Pb3SeTe2 in P-6m2, no. 187 by HSE06@PBE -> calculated VBM–CBM gap 0.8 eV
W5Ge3 in I4/mcm by DFT (PBEsol) -> calculated VBM–CBM gap 0.0 eV
SrAl2SnO6 in I-42m by DFT (PBEsol) -> calculated VBM–CBM gap 0.9 eV
Mg2PdZn in P4/mmm, no. 123, uniaxially strained by -3% along [110] by DFT (PBE) -> calculated VBM–CBM gap 0.0 eV
LaScTe3 in P3m1, no. 156 by GW (G0W0@PBE) -> calculated VBM–CBM gap 2.0 eV
TiWCN in P3, at 10 GPa by DFT (PBE) -> calculated VBM–CBM gap 0.0 eV
TlGaSTe in Fmmm, no. 69, at p = 1 GPa by DFT-LDA -> calculated VBM–CBM gap 0.0 eV
PbSi3C2Ge2 in P3m1, no. 156, at p = 4 GPa by DFT (PBE) -> calculated VBM–CBM gap 0.0 eV
SnGeSeTe in R3m, no. 160 by rVV10 -> calculated VBM–CBM gap 0.5 eV
wurtzite cadmium telluride by r2SCAN meta-GGA -> calculated VBM–CBM gap 1.2 eV [measured: CdTe (wurtzite, P63mc): band gap = 1.53 eV (nanostructure, micro-photoluminescence)]
CdZnS2 in P3m1, no. 156 by HSE06@PBE -> calculated VBM–CBM gap 2.4 eV
Mg3Zn5S4Se4 in Pm, +1.5% uniaxial strain along [010] by HSE06@PBE -> calculated VBM–CBM gap 3.0 eV
rock-salt NaCl in Fm-3m, on the lattice of AgCl by DFT (PBE) -> calculated VBM–CBM gap 5.5 eV [measured: unstrained NaCl (Fm-3m): band gap = 8.8 eV (single crystal, approximate, from Wannier-Mott exciton series limit)]
inverse perovskite Sc3InC by AM05 -> calculated VBM–CBM gap 0.0 eV
manganese sulfide in Fm-3m, no. 225, at p = 2 GPa by DFT (PBEsol) -> calculated VBM–CBM gap 0.0 eV
Cs6OCl4 in R-3c, no. 167, keeping the Cs6OBr4 lattice by DFT-LDA -> calculated VBM–CBM gap 2.0 eV